Calculated properties

- Ru4Ge3C (R3, No. 146), ε = +1.5% along [0001], all other strain components zero: GW (G₀W₀@PBE) (remark: doubtful: the step to a band edge, which was taken from another method's bands, may not hold here) theoretical minimum direct energy gap 0.309 eV
- CuTi (R-3m, No. 166): DFT (PBE) formation energy 0.11 eV/atom [lab value: CuTi (P4/nmm): formation enthalpy = -19.2 kJ/mol (powder, high-temperature calorimetry)]
- Mg3SeTe2 (P-3m1): r2SCAN meta-GGA electron effective mass 0.25 m_0
- GeC (P63/mmc, No. 194), at a pressure of 2 GPa: DFT-LDA theoretical electronic band gap 0.00 eV
- ordered Ta0.25Nb0.75P (Pmm2, No. 25): DFT (PBE) near-Fermi-level density of states (DOS, window half-width ≈ 0.4 eV) 0.546 states/eV per atom
- wurtzite ZnO (P63mc, No. 186), uniaxial strain ∥ [1-100]: +1.6%: Tersoff (force field) (remark: without LO-TO splitting) highest optical phonon frequency at Γ 686 cm^-1 [lab value: ZnO (P63mc): highest zone-centre phonon = 552 cm⁻¹ (the silent B1 mode, at 10 K, by inelastic neutron scattering, on a single crystal)]
- ordered CdS0.6Se0.4 (R3m, No. 160), biaxial ε∥ = +3%, (0001) plane: PET-MAD-S 1.6 (machine-learned potential) total energy per atom referenced to zero strain 13.28 meV per atom, average in-plane stress (tensile positive) 2.621 GPa
- 3R-MoS2: HSE06 hybrid DFT theoretical electronic band gap 1.33 eV
- Al5PAs4 (R3m): HSE03 theoretical electronic band gap 1.89 eV
- ordered In0.5Ga0.5AlO3 (R3, No. 146), uniaxial strain ∥ [0001]: +1%: r2SCAN+D3(BJ) volume 9.7 Å³/atom
- ordered Mg0.5Zn0.5Te (P-4m2, No. 115): SevenNet-l3i5 (machine-learned potential) volume 32.1 Å³/atom
- La2Pt3Pd3 (P-4m2): PET-OMAD-S (machine-learned potential) lowest optical phonon frequency at Γ (imaginary shown as negative) 28.83 cm^-1
- ordered In0.5Ga0.5N (Cm, No. 8), uniaxial strain ∥ [001]: -4.5%: PET-MAD-S 1.6 (machine-learned potential) volume 13.1 Å³/atom
- AlCoRuTa (P4mm, No. 99), biaxial ε∥ = +1.5%, (001) plane: r2SCAN meta-GGA (remark: without LO-TO splitting) highest optical phonon frequency at Γ 380 cm^-1
- TaRe (Cmmm): PET-OMat-S (machine-learned potential) lowest optical phonon frequency at Γ (imaginary shown as negative) 132.1 cm^-1
- ordered Al0.25Ga0.75Bi (P-43m, No. 215): DFT (PBE) formation energy 0.02 eV/atom